Formula  Space group  System  Functional  Remark  Result  measured
KOCN  R3m  -  at 0 K, r2SCAN  -  max. clamped EO coefficient rij 1.11 pm/V; maximum clamped electro-optic figure of merit n³r 3.2 pm/V; best-direction ratio of clamped n³r to the dielectric constant along the field 0.89 pm/V  -
AgTcO2F4  P-421m  gap: HSE06, wavelength: 589, thickness: 500  r2SCAN with independent particles and HSE06's gap, where absorption reaches 1 per μm  by direct transitions alone, 0.42 eV above the indirect gap  photon energy at which the absorption coefficient reaches 1 μm⁻¹ 2.37 eV  -
AlBe4NaP4  I-4m2, No. 119  -  r2SCAN+rVV10  -  volume per atom 15.8 Å³ per atom  -
Bi2Te3 (bismuth telluride)  C2/m, No. 12  -  HSE06  -  theoretical min. direct gap 1.17 eV  Bi2Te3 (R-3m): smallest direct gap = 0.18 eV
NaAlSiTe4  I222  -  r2SCAN, of the electrons alone, at long wavelengths  -  optical anisotropy Δn 0.459; n 2.563  -
CsF2In  C2/c, No. 15  -  r2SCAN with independent particles and HSE06's gap  -  IPA optical dielectric constant 3.42; Abbe no. 10.1; variation of the optical absorption onset with polarisation 0.55 eV; optical absorption coefficient α at 589 nm 0.00 per μm  -
Na2WO4 (sodium tungstate)  C2/c, No. 15  -  r2SCAN, of the electrons alone, at long wavelengths  -  n 1.796; optical anisotropy Δn 0.136  Na2WO4 (Fd-3m): refractive index = 1.679 (powder, at 589 nm, grain immersion)
Cu2LiS4Ta  P-42m, No. 111  temperature: 300  r²SCAN  -  lattice thermal conductivity along the most conductive direction at 300 K (BTE, r2SCAN) 6.78 W/(m·K); isotropic average of the lattice thermal conductivity tensor at 300 K without isotopic disorder (phonon Boltzmann equation, r2SCAN meta-GGA) 5.23 W/(m·K); proportion of heat-carrying phonon scattering due to four-phonon interactions in an r2SCAN BTE calculation at 300 K 11 %; phonon mean free path at 50% cumulative lattice thermal conductivity at 300 K (BTE, r2SCAN) 81.4 nm  -